According to PET-OMat-S (machine-learned potential), In2Al3As3Sb2 (space group Imm2) (+1% biaxial strain in the (001) plane) has a mean atomic volume of 28.6 Å³ per atom. According to PBEsol, inverse Heusler Fe2CoSi (space group F-43m) (+2% (001) biaxial strain) has a mean atomic volume of 10.7 Å³ per atom. At the r2SCAN level, Cu3AuSn6 (space group R-3m) (-2% uniaxial strain parallel to [0001]) shows a mean atomic volume of 21.4 Å³ per atom. At the vdW-DF2 level, LuNb2Al4 (space group I4/mmm) (+1% (001) biaxial strain) shows a mean atomic volume of 19.3 Å³ per atom. According to r2SCAN, MnFe4Ni3 (space group C2) has a mean atomic volume of 11.7 Å³ per atom. According to SOGGA, Pb2GeTe3 (space group Immm) has a mean atomic volume of 30.2 Å³ per atom. As measured, S (Fddd) has a volume of 25.76 Å³/atom (298 K, diffraction). According to optB88-vdW, S (space group Cmme) has a mean atomic volume of 24.6 Å³ per atom. According to r2SCAN, AgAlGeS4 (space group I-4) has a mean atomic volume of 22.6 Å³ per atom. At the r2SCAN level, NaHg2GaO4 (space group I-42m) shows a mean atomic volume of 15.4 Å³ per atom. According to mBEEF, La4Au3Pb (space group Pmm2) has a mean atomic volume of 28.8 Å³ per atom. According to PBEsol, SrCaMgGa7 (space group P-4m2) has a mean atomic volume of 20.8 Å³ per atom. At the r2SCAN+D3(BJ) level, TeAsI (space group P21/m) (-1.2% (100) biaxial strain) shows a mean atomic volume of 32.5 Å³ per atom. At the SevenNet-l3i5 (machine-learned potential) level, TiRhCoGe (space group R3m) (-1.6% (0001) biaxial strain) shows a mean atomic volume of 13.4 Å³ per atom. According to PBEsol, Ta3Au3Zn3Al2Ga (space group P-1) has a mean atomic volume of 15.7 Å³ per atom. At the PBEsol level, Zr6CN5 (space group C2/m) (+1% uniaxial strain parallel to [010]) shows a mean atomic volume of 12.0 Å³ per atom. Experimentally, Ni2CuSn (Fm-3m) at ambient pressure has a volume of 13.05 Å³/atom (diffraction). According to r2SCAN, Ni2CuSn (space group Ama2) (at 4 gigapascals) has a mean atomic volume of 12.7 Å³ per atom.